Simulation summary

When AuCu3 (Pm-3m) is measured, a = 3.747 Å (L1_2, ordered). Calculations on L12 AuCu$_3$ (space group Pm$\bar{3}$m) with PBEsol yield a lattice constant a of 3.713 Å, a density of 12.57 g/cm³ and a mean distance to the nearest neighbour of 2.626 Å.

Experiment gives GaAs (F-43m) a = 5.653 Å (cubic zinc blende, XRD peak at bulk reference position) and a density of 5.32 g/cm³ (cubic, 298 K). With PBEsol, we obtain for cubic gallium arsenide a lattice constant a of 5.661 Å, a density of 5.296 g/cm³, a mean distance to the nearest neighbour of 2.451 Å, a shortest distance from As to its first shell of neighbours of 2.451 Å and a longest distance from As to its first shell of neighbours of 2.451 Å.